Simulation summary

Within GLLB-SC, barium titanium tin oxide (Ba$_{2}$TiSnO$_{6}$) (space group P4/mmm) is found to have a theoretical bandgap of 4.13 eV.

Within GGA-PBE, cubic perovskite AgF$_{3}$Mg (in the NaMgF$_{3}$ lattice) is found to have a theoretical bandgap of 2.08 eV.

Within B3LYP, MoSeTe (space group P-6m2) is found to have a theoretical bandgap of 1.35 eV.

Zn2SnGeO6 (space group R3) (at 4 GPa) was studied in LDA, where its theoretical bandgap equals 1.59 eV.

barium titanium tin oxide (BaTi$_{2}$SnO$_{6}$) (space group P4/mmm) was studied in r²SCAN, where its theoretical bandgap equals 1.69 eV.

Within HSE06@PBE, lead lanthanum niobium oxide (Pb$_{2}$LaNbO$_{6}$) (space group C2/m) is found to have a theoretical bandgap of 3.02 eV.

germanium telluride (GeTe) (space group F-43m) was studied in LDA, where its theoretical bandgap equals 0.00 eV. When GeTe (R3m) is measured, the optical gap is 0.5 eV.

hafnium disulfide (HfS$_{2}$) (space group Fm-3m) was studied in PW91, where its theoretical bandgap equals 0.00 eV. When HfS2 (1T layered, P-3m1) is measured, the band gap is 2.0 eV.

Within WC, octalithium silicate (Li$_{8}$SiO$_{6}$) (space group P6$_{3}$cm) (+3% shear, axes [11-20] and [1-100]) is found to have a theoretical bandgap of 4.54 eV.

Within r²SCAN, palladium chromium oxide (PdCrO$_{2}$) (space group C2/m) is found to have a theoretical bandgap of 0.00 eV. Measurements on PdCrO2 (R-3m) find a band gap of 0 eV (a metal, no gap).

Within GGA-PBE, hafnium zirconium niobium nitride (HfZrNbN$_{3}$) (space group P-3m1) (P-3m1-type order, 33% pairs of dissimilar atoms) is found to have a theoretical bandgap of 0.00 eV.

CuAl$_{4}$ intermetallic (space group I4/mmm) was studied in PW91, where its theoretical bandgap equals 0.00 eV.